DFT results

We ran r2SCAN on HfZr$_{2}$Se$_{6}$ in P-3m1 and found that its r2SCAN electron-phonon coupling constant λ at a doping of 0.1 electrons per atom is 0.34, its r2SCAN logarithmically averaged phonon energy ħω_log with 0.1 added electrons per atom is 13.2 meV, its anisotropic T$_{c}$ at a doping of 0.1 electrons per atom (r2SCAN) is 0.3 K and its r2SCAN superconducting T$_{c}$ for n-type doping of 0.1 electrons/atom is 0.2 K.
We ran r2SCAN+rVV10 on BiTeSe in C2/m and found that its calculated band gap E$_{g}$ is 0.29 eV.
We ran r2SCANh on double perovskite Sr$_{2}$AlNbO$_{6}$ and found that its formation energy from the elements is -3.31 eV/atom.
We ran G₀W₀@r2SCAN on Ni$_{3}$RhSi$_{4}$ in Pm and found that its excited-electron lifetime at 2 eV from one-shot GW is 9.9 fs, its inelastic mean free path (IMFP) of 2 eV electrons from G₀W₀ is 6.1 nm, its inelastic mean free path (IMFP) of 5 eV electrons from G₀W₀ is 1.9 nm, its G0W0 hole lifetime at 2 eV is 9.4 fs and its hole IMFP at 2 eV (G0W0) is 1.2 nm.
When Sr$_{2}$Ir in Fm-3m is calculated with r2SCAN, the crystallographic density D$_{x}$ is 6.51 g/cm3, the energy above the lowest-energy combination of other phases is 156 meV per atom, the energy of cohesion is 3.68 eV/atom and the density of states at the Fermi energy is 1.02 per eV per atom.
When InBi in F-43m is calculated with r2SCAN+rVV10, the formation energy from the elements is -0.04 eV/atom.
We ran r2SCAN with independent particles and HSE06's gap, where absorption reaches 1 per μm on La$_{3}$YO$_{6}$ in Ia-3 (gap: HSE06, wavelength: 589, thickness: 500) (remark: by direct transitions alone, 0.44 eV above the indirect gap) and found that its photon energy at α = 1 × 10⁴ cm⁻¹ is 4.99 eV.
When the (023) surface plane of LiNb$_{2}$O$_{5}$ in Cmcm is calculated with r2SCAN, the surface energy is 0.84 J/m².
When cubic pyrochlore Bi$_{2}$Ti$_{2}$O$_{7}$ is calculated with G₀W₀@r2SCAN, with spin-orbit coupling where it matters, at 300 K, the DOS mass of electrons m$_{de}$ from G0W0 quasiparticle bands is 1.63 m0.
We ran r2SCAN on Rh$_{4}$GeSb$_{3}$ in Pm and found that its formation energy from the elements is -0.53 eV/atom.
We ran r2SCAN+rVV10 on the (010) surface of Sr4Pt in Cmce and found that its vacuum work function is 2.60 eV.
When the (311) surface plane of PbSe$_{2}$ in Fd-3m is calculated with r2SCAN, the surface energy is 0.03 J/m².
We ran r2SCAN on CeRh$_{2}$Si in Cmcm (remark: the magnetic order is undecided) and found that its maximum local magnetic moment is 0.78 μ_B, its volume magnetization μ$_{0M}$ is 0.00 T, its magnitude of the spin polarisation P at the Fermi energy is 0.00 % and its magnetic energy difference ΔE = E$_{other}$ − E$_{FM}$ (lowest-energy other order) is -2 meV per magnetic atom.
We ran r2SCANh on Cu2Zn3(PO4)4 in P1 and found that its r²SCANh bandgap E$_{g}$ is 1.43 eV.
When Cu2CdSiTe2S2 in Fmm2 is calculated with phonons at Γ and the response to a field (r2SCAN+rVV10), the AMSET input static dielectric constant ε$_{0}$ is 11.7 and the effective polar-optical-phonon (POP) energy is 21 meV.
We ran r2SCAN on the (0001) surface plane of ordered Ga$_{0.25}$Al$_{1.75}$O$_{3}$ in R-3 and found that its surface energy is 1.70 J/m².
We ran r2SCAN on the (061) surface of NdMg4Ga2 in Cmmm and found that its surface energy is 0.96 J/m².
We ran r2SCAN+rVV10 on the (100) surface plane of Sr$_{8}$P$_{5}$I in I-4 (remark: perhaps lowered by a distortion) and found that its surface energy is 0.85 J/m².
When CaCo2Si3 in I4/mmm is calculated with r2SCAN (remark: the magnetic order is undecided), the maximum local magnetic moment is 0.12 μ_B, the volume magnetization μ$_{0M}$ is 0.02 T, the magnitude of the spin polarisation P at the Fermi energy is 1 % and the magnetic energy difference ΔE = E$_{other}$ − E$_{FM}$ (lowest-energy other order) is 0.0 meV per magnetic atom.
When MnInSiO5 in Pnnm is calculated with r2SCAN+U, the maximum local magnetic moment is 3.30 μ_B, the volume magnetization μ$_{0M}$ is 0.00 T and the magnetic energy difference ΔE = E$_{other}$ − E$_{FM}$ (lowest-energy other order) is -43 meV per magnetic atom.
When Mn$_{2}$Sn$_{3}$O$_{8}$ in C2/m is calculated with r2SCAN+U, the formation energy from the elements is -1.92 eV/atom.
When the (11-1) surface plane of Sn$_{6}$S$_{5}$ in C2/m is calculated with r2SCAN+rVV10, the vacuum work function is 3.93 eV.
When L12 TiCo$_{3}$ is calculated with r2SCAN, the average volume per atom is 11.5 Å3/atom. In experiments on it, the volume is 11.38 Å³/atom (diffraction).
When BiSbTe$_{2}$S in R3m is calculated with HSE06+D3, the magnetic moment is 0.00 Bohr magnetons per atom.